First-principles data

HSEsol gives ruthenium diselenide (RuSe2) (space group Pnnm) (lattice parameters set to FeSe2 values) a calculated E_gap of 1.3 eV. Measurements on unstrained RuSe2 (Pa-3) find a band gap of 0.76 eV (single crystal, optical absorption).
r2SCAN+D4 predicts that ordered AlSe0.5S0.5 (space group P-6m2) (+4.5% biaxial strain parallel to (0001)) has a calculated E_gap of 1.3 eV.
HSE06 predicts that rock-salt yttrium nitride (space group Fm-3m) (uniaxial strain ε = -4.5% along [110]) has a calculated E_gap of 0.8 eV. In experiments on unstrained YN (Fm-3m), the band gap is 1.5 eV.
revPBE gives B2 cobalt monosilicide a calculated E_gap of 0.0 eV.
PBEsol gives ordered In0.5Ga0.5P (space group P3m1) (shear strain of +1.5% between the [11-20] and [1-100] directions) a calculated E_gap of 0.6 eV. Experimentally, unstrained In0.5Ga0.5P (alloy, F-43m) has a band gap of 1.9 eV (295 K).
PBE+D3 gives zinc-blende GaN (space group F-43m) a calculated E_gap of 1.6 eV. Experimentally, it has a band gap of 3.23 eV (zincblende, direct, modulated photoreflectance).
LDA gives ScInN2 (space group P-3m1) (-1.2% uniaxial strain along [0001]) a calculated E_gap of 0.7 eV.
PBE predicts that BaCu2O5Y (space group P4/mmm) (-1.5% biaxial strain parallel to (001)) has a calculated E_gap of 0.0 eV.
HSE06+D3(BJ)-ATM gives hexagonal zinc indium sulfide (space group P63mc) (uniaxial strain ε = -1% along [1-100]) a calculated E_gap of 1.0 eV. In the lab, unstrained ZnIn2S4 (hexagonal layered, P63mc) shows a band gap of 2.29 eV (powder, UV-Vis diffuse reflectance).
r²SCAN gives Ni9Sn2Sb (space group I4/mmm) a calculated E_gap of 0.0 eV.
PBE+D3(BJ) predicts that AgAsBr4 (space group C2/m) has a calculated E_gap of 1.1 eV.
HSE06@PBE predicts that Ba3O9Sn2Zr (space group P4/mmm) (at 6 GPa) has a calculated E_gap of 3.6 eV.
LDA gives Sc3AlN4 (space group Pmmm) (remark: doubtful: the gap is so narrow that the bands may be crossed or inverted) a calculated E_gap of 0.1 eV.
r²SCAN predicts that AsNb2P3Ta2 (space group C2) (uniaxial strain ε = +1% along [100]) has a calculated E_gap of 0.0 eV.
PBE predicts that ordered InP0.75Sb0.25 (space group Amm2) (uniaxial strain ε = +2.4% along [010]) has a calculated E_gap of 0.0 eV.
PBE0@PBE gives F6NNa (space group Fm-3m) a calculated E_gap of 5.2 eV.